We ran MS-PBEl on AlAg3 (I4/mmm, no. 139) and found that its DOS near E_F (about ±0.2 eV) is 0.309 states/eV per atom and its ⟨v_F⟩ is 11.33 10⁵ m/s.

When LiPd7 (Fm-3m, no. 225) is calculated with HISS+SOC, the DOS near E_F (about ±0.2 eV) is 0.967 states/eV per atom.

We ran PBEsol+DMFT on Rb2MnCl4Br2 (I4/mmm) and found that its theoretical band gap E_g is 1.45 eV.

When Ga3NPSb (P3m1, no. 156) is calculated with PBEsol (remark: doubtful), the room-temperature resistivity is 95.5 μΩ cm.

When Hf2TeSe5 (Pm, no. 6) is calculated with r2SCAN+D3(BJ), the cell volume per atom is 24.7 Å3/atom.

We ran PBEsol on FeRbO6Cl (P312, no. 149) and found that its B_0 is 68 GPa.

When AgPdO2 (R-3m, no. 166) is calculated with MACE-MPA-0 (machine-learned potential), the E_f is -0.39 eV atom⁻¹.

We ran r2SCAN+D3(BJ) on TiSnPtSe6 (P3m1) and found that its DOS near E_F (about ±0.2 eV) is 0.137 states/eV per atom.

We ran HSE06 on InWTi2 (P4/mmm, no. 123) and found that its E_f is -0.21 eV atom⁻¹.

We ran OFR2 on WSe2 (P42/mnm) and found that its cell volume per atom is 21.1 Å3/atom. Experimentally, WSe2 (P63/mmc) has a volume of 20.26 Å³/atom (diffraction).

When Mg2CaS3 (Immm, no. 71) is calculated with vdW-DF, the theoretical band gap E_g is 3.12 eV.

We ran MACE-MPA-0 (machine-learned potential) on orthorhombic Ag2SO4 (Fddd, no. 70) and found that its E_f is -1.02 eV atom⁻¹. When it is measured, the formation enthalpy is -716 kJ/mol (298.15 K, evaluated thermochemical table).